First-principles data

crystal	space group	system	theory	remark	result	measured
HfMoNi6 intermetallic	P-6m2, #187	-	HSE06	-	N(E) within ~0.2 eV of EF 0.291 states/eV per atom; Hill shear modulus 97.58 GPa; Hill-averaged Young's modulus 255.3 GPa; elastic modulus C11 385.1 GPa; elastic modulus C12 155.3 GPa; elastic modulus C13 131.8 GPa	-
Ba4Ge3O10	I4/mmm, #139	-	SOGGA	doubtful	hole effective mass mh* harmonically averaged over directions 1.339 m_0	-
orthorhombic Bi2O5Si	Cmc21, #36	-1% uniaxial strain along [100]	PET-OMAD-S+D3(BJ) (machine-learned potential)	-	energy relative to the unstrained structure 0.407 meV atom⁻¹; uniaxial stress (tension positive) -0.966 GPa	-
rubidium sodium indium fluoride Rb2NaInF6	I4/m, #87	+2.4% biaxial strain in the (110) plane	PET-MAD-S 1.6 (machine-learned potential)	-	volume 16.8 Å³/atom	-
lead telluride PbTe	P63/mmc, #194	-	MACE-MPA-0 (machine-learned potential)	without LO-TO splitting	highest phonon wavenumber at q = 0 (without LO–TO splitting) 100 cm^-1	PbTe (rocksalt, Fm-3m): highest zone-centre phonon = 25.81 cm⁻¹ (single crystal, 100 K, inelastic neutron scattering)
Ba3Y	P4/mmm	-	r²SCAN	-	ρ × λ parallel to the c axis 26.10 10⁻¹⁶ Ω m²	-
Ba2SnPbO6	C2/m	-	PBEsol	-	calculated E_gap 0.51 eV	-
strontium manganese iridium phosphide SrMnIrP2	I-4m2, #119	-	HSE06	-	volume 17.6 Å³/atom	-
cubic F2Sr	-	+1.5% shear strain between [001] and [110]	PET-MAD-S 1.6 (machine-learned potential)	-	energy relative to the unstrained structure 0.384 meV atom⁻¹; τ 0.517 GPa	-
chromium gallium selenide CrGa2Se4	P-3m1, #164	on the lattice of CrGa2S4	PBEsol+DMFT	-	largest long-lived d-shell local moment in the paramagnetic state 3.840 μ_B; highest instantaneous on-site magnetic moment of the d electrons 3.982 μ_B	-
indium gallium aluminum arsenide InGaAlAs3	C2221, #20	-	DSH	-	calculated direct gap Eg,dir 1.591 eV	-
PbMnBr2I2	C2/m	-	PBEsol+SOC	doubtful	effective mass of electrons 1.43 m_0	-
magnesium cadmium sulfide MgCdS2	I41/amd, #141	-	PBEsol	-	volume 18.7 Å³/atom	-
barium ruthenium phosphide BaRuP	P4/nmm, #129	-	SCAN	-	calculated E_gap 0.00 eV	-
NiAs2	C2/c	-	r²SCAN	doubtful	hole effective mass mh* harmonically averaged over directions 0.758 m_0	-
Mo2AlRh intermetallic	P4/mmm, #123	-	BEEF-vdW	-	N(E) within ~0.2 eV of EF 0.633 states/eV per atom; Fermi-surface average of vF 3.298 10⁵ m/s	-
NiCuIn4 intermetallic	P4/mmm, #123	at 3 GPa	HSE06	-	N(E) within ~0.2 eV of EF 0.285 states/eV per atom	-
TiFeCoIn intermetallic	F-43m, #216	-	r²SCAN	without LO-TO splitting	highest phonon wavenumber at q = 0 (without LO–TO splitting) 258 cm^-1	-
L12-ordered Fe3Pt	-	-	WC	-	calculated E_gap 0.00 eV	-
Hf3Pd	P4/mmm	-	LDA	without LO-TO splitting	highest phonon wavenumber at q = 0 (without LO–TO splitting) 166 cm^-1	-
MgO8S2Sr	R-3, #148	+1.5% biaxial strain in the (0001) plane	HSE06	-	lattice constant a 4.880 Å; c-axis lattice parameter 21.29 Å; ρ 3.449 g/cm³; mean nearest-neighbour distance 1.639 Å; minimum distance from O to its nearest neighbors 1.472 Å; maximum distance from O to its first-shell neighbors 1.478 Å	-
CGeSi6	R3m, #160	at 15 GPa	SevenNet-0 (machine-learned potential)	-	minimum optical phonon frequency ω_min at the Γ point (imaginary modes negative) 67.36 cm^-1	-
Cd2OSe	P3m1	at 1 GPa	MACE-MPA-0 (machine-learned potential)	-	volume 22.2 Å³/atom	-
Ta2WIr intermetallic	Fm-3m, #225	-	OFR2	doubtful	N(E) within ~0.2 eV of EF 0.673 states/eV per atom; Fermi-surface average of vF 4.383 10⁵ m/s	-
platinum copper boride Pt2CuB	Imma, #74	-	MS-PBEl	-	N(E) within ~0.4 eV of EF 0.355 states/eV per atom	-
CaSiTe4Zn	I-4, #82	-	LAK	-	effective mass of electrons 1.39 m_0	-
BaPt2Sn2 intermetallic	I4/mmm, #139	-	RPA@r2SCAN	-	ΔEf -0.74 eV/atom	-
orthorhombic CuGeO3	Pmma	+1% biaxial strain in the (001) plane, other dimensions held	HSE06+D3(BJ)	not the ground state	calculated E_gap 3.39 eV	unstrained CuGeO3 (Pmma): optical gap = 3.5 eV (roughly, at an unstated temperature, from the absorption edge)
lithium zinc lead oxide Li2ZnPbO4	I-42m, #121	-	HSE06	-	ΔEf -1.48 eV/atom	-
ZrPd2Cu intermetallic	I4/mmm, #139	on the lattice of ZrPd2Au	PBEsol	-	ab-plane electron-phonon resistivity at room temperature 12.79 μΩ·cm; phonon-induced electrical resistivity in the c direction at room temperature 14.59 μΩ·cm; electron-phonon coupling constant λ 0.205; electronic mean free path at room temperature 11.56 nm	-
Mn2CoIn intermetallic	F-43m, #216	-	HSE06	not the ground state	magnetization M 2.62 μ_B/atom	saturation moment per atom = 0.475 μB (polycrystal, 5 K, SQUID)
BaZnGa3 intermetallic	I-4m2, #119	-	TM	-	volume 21.2 Å³/atom	-